According to r²SCAN, Cu$_{10}$Hg$_3$S$_{20}$Sn$_5$Zn$_2$(20$\bar{1}$) surface (No. 5) (remark: may be polar) has a surface formation energy of 0.52 J/m2.
At the r²SCAN level, nickel(II) chromite (No. 109) (remark: the magnetic order is undecided) shows a max. atomic moment of 2.37 Bohr magnetons and a magnetization of 0.00 T. Experimentally, NiCr2O4 (Fddd) has an ordered moment of 1.83 μB (for Ni, 2 K, neutron powder diffraction). Experimentally, NiCr2O4 (phase not stated) has a saturation moment per atom of 0.043 μB (saturation magnetisation at low temperature).
According to r2SCAN+rVV10, Bi3Te2Se2 (C2/m) has an elongation of the equilibrium morphology of 1.08, an ECS flatness of 1.09, a percentage of total facet area from the dominant form in the equilibrium morphology of 21 %, a mean specific surface energy of the Wulff polyhedron of 0.315 J/m2, a formation energy ΔE$_f$ for a 5 nm crystallite of -0.189 eV/atom and an ECS sphericity of 0.94.
At the r²SCAN level, BaGa$_2$Mg$_6$ (No. 123) shows a calculated band gap of 0.00 eV.
According to r²SCAN, Mg2Te3O8 (C2/c) has a mean atomic volume of 14.6 Å³ per atom.
At the RPBE level, B$_4$Co$_3$Fe(012) surface (No. 6) (remark: on the FeCoB2 side of (012), nearest to Fe) shows a DFT-RPBE H$_2$ dissociation barrier starting from the gas-phase molecule of 0.05 eV.
According to r²SCAN, the (01-13) surface of LiGdCu2Sb2 (P3m1) has a surface formation energy of 0.68 J/m2.
According to HSE, Ba$_3$O$_6$Se (No. 148) has a magnetic moment per atom of 0.00 Bohr magnetons per atom.
At the the study of a defect (r2SCAN+rVV10, against HSE06's band edges) level, the $\mathrm{Co_{i}}$ defect in Bi$_2$LaLi$_2$Na (No. 164) shows a formation energy of the defect with the Fermi level at mid-gap, under growth conditions that favour it of 1.81 eV and an interstitial formation energy at mid-gap (elemental reference) of 1.81 eV.
According to r2SCAN+rVV10, CrNbSSe$_4$ (No. 11) has a ΔH$_f$ of -0.83 eV/atom.
At the r2SCAN+rVV10 level, CsLuCdTe3 (Cmcm) shows a lowest energy change on exchanging the positions of two dissimilar atoms of 1.40 eV.
At the r2SCAN+rVV10 level, the (10-10) surface of Dy3CuSnSe7 (P63) (remark: 4f levels left out) shows an E$_{vac}$ − E$_{VBM}$ of 5.68 eV.